Calculated properties

Q: What does Stillinger-Weber (force field) give for CdHg₂Se₃ (P3m1)?
A: The volume is 28 Å3/atom.

Q: What does MACE-MPA-0 (machine-learned potential) give for WTiO₄ (C2/m) (-1% (001) biaxial strain)?
A: The volume is 13 Å3/atom.

Q: What does DFT-PBE give for MgZn2O3 (P-3m1) (at 3 GPa)?
A: The volume is 10 Å3/atom.

Task: estimate the PW91 result for NbMoN2 (P-6).
Answer: volume 11 Å3/atom

Task: estimate the DFT-PBEsol result for KAsO₂ (Pbcm) (-2% (100) biaxial strain).
Answer: volume 17 Å3/atom
Measurements on unstrained KAsO2 (Pbcm) find a volume of 18.03 Å³/atom (diffraction).

Q: What does DFT-PBEsol give for AuCu₂ (I4/mmm)?
A: The volume is 13 Å3/atom.

Q: What does DFT-PBE give for Pb2AlNbO6 (P4/mmm) (+2% biaxial strain in the (001) plane)?
A: The volume is 13 Å3/atom.

Task: estimate the PBE+rVV10L result for B1 InN (pressure: 6 GPa).
Answer: volume 12 Å3/atom
As measured, InN (P63mc) at ambient pressure has a volume of 15.39 Å³/atom (diffraction).

Task: estimate the DFT-PBEsol result for ordered Co₂Ge₀.₅Si₀.₅ (Pmc2₁) (ferromagnetic configuration).
Answer: volume 11 Å3/atom

Q: What does DFT-r2SCAN give for A15 V₃As?
A: The volume is 13 Å3/atom.

Q: What does DFT-PBEsol give for MoSi₄C₅ (P3m1)?
A: The volume is 11 Å3/atom.

Task: estimate the PET-OMat-S (machine-learned potential) result for ordered InAs₀.₇₅Sb₀.₂₅ (Amm2) (-4.5% (001) biaxial strain).
Answer: volume 30 Å3/atom

Q: What does DFT-PBEsol give for CsTlCl3 (Fm-3m) (-3% biaxial strain in the (001) plane)?
A: The volume is 32 Å3/atom.

Q: What does DFT-PBE give for α-Al₂O₃ (R3̄c)?
A: The volume is 9 Å3/atom.
Experiment gives Al2O3 (R-3c) a volume of 8.50 Å³/atom (diffraction).

Q: What does DFT-PBE give for ordered Zr₀.₅Hf₀.₅Si (Pmmn)?
A: The volume is 18 Å3/atom.

Q: What does MEAM (force field) give for w-AlN (+1.2% (0001) biaxial strain)?
A: The volume is 11 Å3/atom.
As measured, unstrained AlN (P63mc) has a volume of 10.43 Å³/atom (diffraction).

Q: What does DFT-PBEsol give for anatase-type SnO₂?
A: The volume is 14 Å3/atom.
Experiment gives SnO2 (P42/mnm) a volume of 11.91 Å³/atom (diffraction).

Task: estimate the DFT-r2SCAN result for MoAl₅ (P6₃22).
Answer: volume 15 Å3/atom
Experiment gives MoAl5 (P6322) a volume of 15.43 Å³/atom (diffraction).

Task: estimate the AM05 result for MnP-type NiSi (ε_[010] = -1%, uniaxial).
Answer: volume 12 Å3/atom
Measurements on unstrained NiSi (Pnma) find a volume of 12.10 Å³/atom (diffraction).

Task: estimate the DFT-PBEsol result for In₂AlAs₂Sb (P3m1) (pressure: 3 GPa).
Answer: volume 27 Å3/atom

Task: estimate the optB88-vdW result for Ba2SnPbO6 (I4/m).
Answer: volume 16 Å3/atom

Task: estimate the SevenNet-l3i5 (machine-learned potential) result for NiSi2 (I4/mmm) (remark: doubtful: it relaxed to a cell whose proportions differ from the given one's by over 8%).
Answer: volume 12 Å3/atom
In the lab, NiSi2 (Fm-3m) shows a volume of 13.17 Å³/atom (diffraction).

Task: estimate the DFT-r2SCAN result for Nb (Im-3m) (at 2 GPa).
Answer: volume 18 Å3/atom
Experimentally, Nb (Im-3m) at ambient pressure has a volume of 18.56 Å³/atom (diffraction).

Task: estimate the PET-OMat-S (machine-learned potential) result for Ti₂S₃O (Amm2) (ε_[010] = -0.8%, uniaxial).
Answer: volume 17 Å3/atom